Computed values

[DFT-PBEsol] Li4VO4 (space group I-4): density of states within about 0.2 eV of the Fermi level = 0.483 states/eV per atom, spin polarisation near the Fermi level = 99.59 %, largest spin moment on one atom = 0.853 μB
[DFT-PBEsol] RuIr (space group R-3m): density of states within about 0.2 eV of the Fermi level = 0.912 states/eV per atom, mean Fermi velocity = 6.470 10⁵ m/s, Drude plasma energy (mean over directions) = 9.406 eV, Drude plasma energy (in the basal plane) = 9.912 eV, Drude plasma energy (along c) = 8.302 eV, resistivity times mean free path, ρλ (mean over directions) = 4.249 10⁻¹⁶ Ω m²
[DFT-PBEsol] Cd1 Cu2 Mg1 O4 (space group Pm, no. 6): density of states within about 0.2 eV of the Fermi level = 0.670 states/eV per atom, spin polarisation near the Fermi level = -35.82 %, largest spin moment on one atom = 0.422 μB
[DFT-PBEsol] Ga4As3Bi (space group Pmm2) (remark: doubtful): density of states within about 0.2 eV of the Fermi level = 0.024 states/eV per atom
[PBE+D3(BJ)] Al1 B3 N2 P2 (space group P3m1, no. 156), biaxial ε_∥ = -1.2%, (0001) plane: density of states within about 0.2 eV of the Fermi level = 0.162 states/eV per atom, mean in-plane stress, positive in tension = -7.878 GPa
[DFT (LDA)] IrPtO4 (space group P-3m1), +1.6% biaxial strain in the (0001) plane, other dimensions held: density of states within about 0.2 eV of the Fermi level = 0.461 states/eV per atom
[DFT-r2SCAN] Ni1 Si1 (space group Pmmn, no. 59), biaxial ε_∥ = +1.5%, (001) plane: density of states within about 0.2 eV of the Fermi level = 0.276 states/eV per atom, mean Fermi velocity = 5.962 10⁵ m/s
[DFT-r2SCAN] C1 Ge3 Pb2 Si2 (space group Pm, no. 6), in the Sn₂Si₂CGe₃ lattice: density of states within about 0.2 eV of the Fermi level = 0.072 states/eV per atom
[LAK] SnSiTe (space group P4/nmm): density of states within about 0.2 eV of the Fermi level = 0.367 states/eV per atom
[DFT-PBE] Cl1 N1 Pb2 (space group R3̄m, no. 166), at 1 GPa: density of states within about 0.2 eV of the Fermi level = 0.116 states/eV per atom
[DFT-PBEsol] Pt5CoSi2Ge (space group Pm), -1% biaxial strain in the (001) plane: density of states within about 0.2 eV of the Fermi level = 0.546 states/eV per atom, spin polarisation near the Fermi level = -27.78 %, largest spin moment on one atom = 0.367 μB, energy relative to the unstrained cell = 2.244 meV/atom, mean in-plane stress, positive in tension = -2.528 GPa
[PW91] Fe1 Ni2 Rh1 (space group P3m1, no. 156): density of states within about 0.2 eV of the Fermi level = 1.545 states/eV per atom, mean Fermi velocity = 2.088 10⁵ m/s, spin polarisation near the Fermi level = -35.70 %, largest spin moment on one atom = 2.705 μB
[DFT-PBE] Ca3GeP (space group Pm-3m): density of states within about 0.2 eV of the Fermi level = 0.918 states/eV per atom, shear modulus (Hill average) = 21.86 GPa, Young's modulus (Hill average) = 54.44 GPa, elastic constant C11 = 83.37 GPa, elastic constant C12 = 11.73 GPa, elastic constant C44 = 15.53 GPa
[r²SCAN+rVV10] C15 ZrV2 (space group Fd-3m), -2.4% biaxial strain in the (001) plane: density of states within about 0.2 eV of the Fermi level = 1.890 states/eV per atom, energy relative to the unstrained cell = 0.477 meV/atom, mean in-plane stress, positive in tension = -1.075 GPa
[DFT-r2SCAN] Ba1 Mn1 S3 (space group P6₃/mmc, no. 194), treated as non-magnetic: density of states within about 0.2 eV of the Fermi level = 0.951 states/eV per atom
[DFT-PBE] N3 Nb1 Ta2 (space group P6̄, no. 174), biaxial ε_∥ = +1%, (101̄0) plane (remark: doubtful: the average over energy may be far from the value at the Fermi level itself, and can even change the other way): density of states within about 0.2 eV of the Fermi level = 0.112 states/eV per atom
[LAK] SbO2 (space group Fm-3m): density of states within about 0.2 eV of the Fermi level = 0.479 states/eV per atom, mean Fermi velocity = 3.761 10⁵ m/s, energy relative to the C2/c structure = 593.8 meV/atom
[vdW-DF-cx] Pt1 Se4 Zr1 (space group P3̄m1, no. 164): density of states within about 0.2 eV of the Fermi level = 0.150 states/eV per atom
[RPBE] Cd1 Mn1 O2 (space group P4/mmm, no. 123) (remark: not the ground state): density of states within about 0.2 eV of the Fermi level = 0.107 states/eV per atom, spin polarisation near the Fermi level = 86.24 %, largest spin moment on one atom = 4.403 μB
[DFT-r2SCAN] C1 Nb2 S2, sheet, uniaxial Δa/a_0 = +3% at fixed transverse dimensions, with a the shortest lattice vector: density of states within about 0.2 eV of the Fermi level = 0.293 states/eV per atom
[DFT-PBEsol] NbCrGe (space group P-62m): density of states within about 0.2 eV of the Fermi level = 0.563 states/eV per atom
[DFT-PBEsol] FeTi (space group Pm-3m): density of states within about 0.2 eV of the Fermi level = 0.305 states/eV per atom, mean Fermi velocity = 4.604 10⁵ m/s, shear modulus (Hill average) = 101.0 GPa, Young's modulus (Hill average) = 261.2 GPa, elastic constant C11 = 414.9 GPa, elastic constant C12 = 107.9 GPa [experiment: C11 310 GPa (B2 (CsCl type), ultrasonic resonance and velocity), C12 86 GPa (B2 (CsCl type), ultrasonic resonance and velocity)]
[WC] Si4 Ta1 Ti1 (space group F222, no. 22), at 8 GPa: density of states within about 0.2 eV of the Fermi level = 0.249 states/eV per atom
[rev-vdW-DF2] Cr1 Ta1 Te4 (space group P2/m, no. 10), -2% [010] uniaxial strain: density of states within about 0.2 eV of the Fermi level = 0.383 states/eV per atom, spin polarisation near the Fermi level = -10.25 %, largest spin moment on one atom = 2.644 μB, energy relative to the unstrained cell = 2.046 meV/atom, uniaxial stress, positive in tension = -1.376 GPa